Computed values

r2SCAN+rVV10, corrected for spin-orbit coupling predicts that ω-WB2 has a heat of formation of -0.32 eV atom⁻¹.
BEEF-vdW gives LuFe2O4 in R-3m a heat of formation of -2.06 eV atom⁻¹.
vdW-DF3-opt2 predicts that spinel HgIn2S4 has a heat of formation of -0.51 eV atom⁻¹.
HSE gives Ca(OH)2 in P-3m1 a lattice parameter a of 3.596 angstrom and a c-axis length of 4.983 angstrom. Experimentally, it has a = 3.593, c = 4.909 Å (portlandite (CdI2 type), 299 K, X-ray diffraction).
LAK predicts that pyrochlore Yb2Ti2O7 has a magnetic moment of 0.18 μB/atom.
MS2 predicts that beta-K3AlF6 in I4/m has a heat of formation of -3.17 eV atom⁻¹. When K3AlF6 (I41/a) is measured, the formation enthalpy is -3330 kJ/mol (298 K, thermochemical tables).
r²SCAN gives NdGaO3 in Pnma (remark: the highest polar mode's) a zone-center TO phonon frequency of 602 cm⁻¹.
DFT-LDA predicts that CsPbI2Br in Pnma has a V/N of 41.4 Å³ per atom. Experiment gives CsPbI2Br (P21/m) a volume of 48.16 Å³/atom (295 K, diffraction).
G0W0@r2SCAN gives CdCl2 in R-3m (geometry from r2SCAN plus rVV10 nonlocal correlation) a calculated smallest direct gap of 6.13 eV. When it is measured, the band gap is 6.4 eV (single crystal, near-normal-incidence reflectance).
B3LYP gives AgNbO3 in Pbcm a heat of formation of -2.10 eV atom⁻¹.
RPBE gives tetragonal BaMoO4 a lattice parameter a of 5.742 angstrom and a c-axis length of 13.243 angstrom. In experiments on it, a = 5.57, c = 12.79 Å (H0_4 type).
vdW-DF3-opt2 gives schafarzikite (FeSb2O4) a heat of formation of -1.30 eV atom⁻¹.